Computed values

When PtRhW6 (P4/mmm) is calculated with MACE-MPA-0 (machine-learned potential), the atomic volume is 15.6 Å³ per atom.
We ran PBE on PbAuYMg (F-43m) (remark: doubtful: the k-mesh, or the interpolation on it, may be too coarse) and found that its lowest zone-centre optic mode frequency (negative when imaginary) is 42.34 cm^-1.
When NbTaZrN3 (Imm2) (-1.2% biaxial strain in the (001) plane) is calculated with r2SCAN, the atomic volume is 11.1 Å³ per atom.
When Ga3Al4Sb5As2 (R3m) is calculated with PBEsol, the enthalpy of formation is -0.14 eV atom⁻¹.
When WZrS4 (P2/m) is calculated with rVV10 (remark: without LO-TO splitting), the highest Γ-point phonon frequency is 349 cm^-1.
When Al2ScGaO6 (R3) (+1.6% biaxial strain in the (11-20) plane) is calculated with PBEsol, the conduction-band effective mass is 0.41 m₀.
When ZnK6Se4 (P6_3mc) is calculated with PET-OMat-S (machine-learned potential), the atomic volume is 33.4 Å³ per atom.
When Fe (I4/mmm) (+2.4% biaxial strain in the (001) plane) is calculated with PBEsol, the calculated bandgap energy is 0.00 eV. Measurements on unstrained Fe (Im-3m) find a band gap of 0 eV (a metal, no gap).
When Bi2NiMn (P-3m1) is calculated with SevenNet-l3i5 (machine-learned potential), the atomic volume is 21.6 Å³ per atom.
We ran EAM (force field) on AuNi3 (Pm-3m) and found that its vL (polycrystal) is 4.116 km/s, its S-wave velocity of the polycrystalline material is 1.992 km/s and its ΘD (elastic) is 288.2 K.
When ordered Ga0.5Al0.5N (P3m1) (-1% uniaxial strain along [0001]) is calculated with PBE+D3(BJ), the hole effective mass (harmonic mean over directions) is 0.576 m₀.
We ran rigid-ion Morse (force field) on clinopyroxene MgGeO3 (at 3 GPa) and found that its atomic volume is 11.0 Å³ per atom. As measured, MgGeO3 (C2/c) at ambient pressure has a volume of 10.88 Å³/atom (293 K, diffraction).
We ran PBEsol on AlCu2Ni (P2/m) (+3.6% biaxial strain in the (010) plane) and found that its maximum first-shell Cu–neighbour separation r_max is 2.688 Å and its out-of-plane strain ε⊥ for the (010) orientation is -3.388 %.
We ran PBEsol on cubic MgNaF3 and found that its enthalpy of formation is -3.22 eV atom⁻¹. Measurements on MgNaF3 (Pnma) find a formation enthalpy of -1716 kJ/mol (298 K).
When SnZrO4 (C2) is calculated with r2SCAN, the shortest center-to-vertex distance in the Zr coordination polyhedron is 1.952 Å and the maximum first-shell Zr–neighbour separation r_max is 1.960 Å.
We ran PBEsol on In3I2Br (P-6m2) and found that its conduction-band effective mass is 0.20 m₀.
We ran r2SCAN on Al2Ga2SiO8 (Cm) (+0.75% biaxial strain in the (001) plane) and found that its calculated bandgap energy is 4.03 eV.
We ran PBE+D3(BJ) on ordered GaTe0.25Se0.5S0.25 (R3m) and found that its hole effective mass (harmonic mean over directions) is 0.279 m₀.
We ran PBE+D3(BJ) on BiPrTe2Cl2 (P4mm) (+1% uniaxial strain along [110]) and found that its length of lattice vector a is 4.483 Å, its lattice parameter c is 8.220 Å, its theoretical density is 6.794 g/cm³, its mean NN distance is 2.922 Å, its shortest center-to-vertex distance in the Bi coordination polyhedron is 2.941 Å and its maximum first-shell Bi–neighbour separation r_max is 3.309 Å.
We ran BLYP on Pb5NiHf (P4/mmm) (remark: doubtful: it includes the strain energy of another functional's geometry) and found that its enthalpy of formation is 0.35 eV atom⁻¹.
When 21R-SiC is calculated with RPBE, the conduction-band effective mass is 0.52 m₀. When SiC (phase not stated) is measured, the electron mass is 0.6 m_e (mean value).
When Ag (Im-3m) is calculated with PBEsol, the atomic volume is 16.8 Å³ per atom. In experiments on Ag (Fm-3m), the volume is 17.06 Å³/atom (diffraction).
We ran PET-MAD-S 1.6 (machine-learned potential) on Ga2CuGeN4 (P-6m2) and found that its arithmetic mean of the Voigt and Reuss shear moduli is 77.53 GPa, its VRH Young's modulus is 205.2 GPa, its c11 is 359.9 GPa, its c12 is 223.4 GPa, its c13 is 94.57 GPa and its c33 is 265.7 GPa.
We ran PBEsol on Ni2CaP2 (I4/mmm) (+3.6% uniaxial strain along [001]) and found that its near-Fermi-level density of states (DOS, window half-width ≈ 0.2 eV) is 0.470 states/eV per atom, its E_strained − E_unstrained is 9.905 meV per atom and its uniaxial normal stress (compression negative) is 5.921 GPa.
We ran LDA on ordered HfS1.5Se0.5 (P3m1) (at 2 GPa) (remark: doubtful: the gap is so narrow that the bands may be inverted) and found that its conduction-band effective mass is 0.47 m₀.
We ran PBE on AlCd2AgS4 (Pmn2_1) (+2% biaxial strain in the (001) plane) (remark: doubtful: it includes the strain energy of another functional's geometry) and found that its E_strained − E_unstrained is -6.102 meV per atom.
We ran PBE on fcc Cd (remark: doubtful) and found that its mean NN distance is 3.174 Å, its length of lattice vector a is 4.488 Å and its average distance from the Cd site to its 12 nearest neighbors is 3.174 Å.
We ran PBEsol on Al3Ni (R-3m) (-0.75% biaxial strain in the (0001) plane) and found that its atomic volume is 14.1 Å³ per atom.
When Na2HgF4 (I4/mmm) (at 2 GPa) is calculated with PBE+D4, the hole effective mass (harmonic mean over directions) is 0.806 m₀.
We ran PBE on WTaC2 (R-3m) and found that its atomic volume is 10.9 Å³ per atom.
We ran PET-OMat-S (machine-learned potential) on tetrataenite (FeNi) (+1% biaxial strain in the (001) plane, other dimensions held) and found that its E_strained − E_unstrained is 2.399 meV per atom and its mean in-plane stress σ∥ (positive = tensile) is 3.357 GPa.
We ran PBEsol on CdTi2SnO6 (R3) and found that its atomic volume is 12.3 Å³ per atom.